DFT results

At the r2SCAN level, the neutral point defect V_Zr (5-fold site) in Nb5TaZr2N5 (Pmm2) (26-atom cell) shows a mean outward relaxation of the nearest neighbours around the defect of 0.007 Å and a maximum host-atom displacement Δr_max of 0.127 Å.
According to r2SCAN+D3(BJ)-ATM, the (010) surface plane of Si4CGe3 (Cm) (9.2 Å film) has a DOS within ~0.2 eV of EF of 0.216 states/eV per atom.
According to SevenNet-0 (machine-learned potential), the (100) surface of TaNbC2 (C2/m) (11.0 Å film) has a surface formation energy of 2.76 J/m^2.
At the AM05 level, CuAu-ordered AISe shows a calculated energy band gap of 0.00 eV. Measurements on AgInSe2 (I-42d) find a band gap of 1.2 eV (powder, optical band gap).